DFT results

Calculations on InBN2 [P3m1] with PW91 yield a hole mass (harmonic mean over directions) of 0.391 m_e.
With TPSS, we obtain for CdInAlO4 [R3m] a computed band gap of 1.0 eV.
With DFT (LDA), we obtain for Cd2Si2Sb3I3 [Cm] a density of states within about 0.2 eV of the Fermi level of 0.357 states/eV per atom.
When Cu3Sn (Cmcm) is measured, the volume is 14.28 Å³/atom (293 K, diffraction). With CHGNet 0.3.0 (machine-learned potential), we obtain for Cu3Sn [P63/mmc] a volume of 15 Å³ per atom.
With HSE06@PBE, we obtain for a free-standing 2D crystal of BiGaSe2Te (lattice fixed to that of BiSbSe2Te) a computed band gap of 0.8 eV.
With PET-OMAD-S (machine-learned potential), we obtain for Sn2HgN2 [P4mm] a lowest optical phonon at the zone centre (negative if imaginary) of -38.82 cm⁻¹.
Calculations on Gd2AuSn4 [P-4m2] (lattice fixed to that of Gd2AuBi4) with PW91 yield a net magnetic moment of 2.0 μB per atom.
Calculations on AuGaSe2 [P-6m2] with DFT (LDA) yield a volume of 26 Å³ per atom.
Calculations on Ti2PtAl5 [P2] with EAM (force field) (remark: without LO-TO splitting) yield a highest zone-center phonon frequency of 326 cm⁻¹.
Calculations on LuIn2GaO6 [P-6m2] with MACE-MPA-0 (machine-learned potential) yield an elastic constant C44 of 64.64 GPa, a Poisson's ratio (Hill average) of 0.337, a longitudinal speed of sound in a polycrystal of 5.633 km/s, a transverse speed of sound in a polycrystal of 2.791 km/s and an elastic Debye temperature of 394.9 K.
With WC, we obtain for IrPt7 [Cmmm] a density of states within about 0.2 eV of the Fermi level of 1.652 states/eV per atom.
Calculations on CoNiRhAl [I-4m2] with DFT-PBE yield a net magnetic moment of 0.5 μB per atom.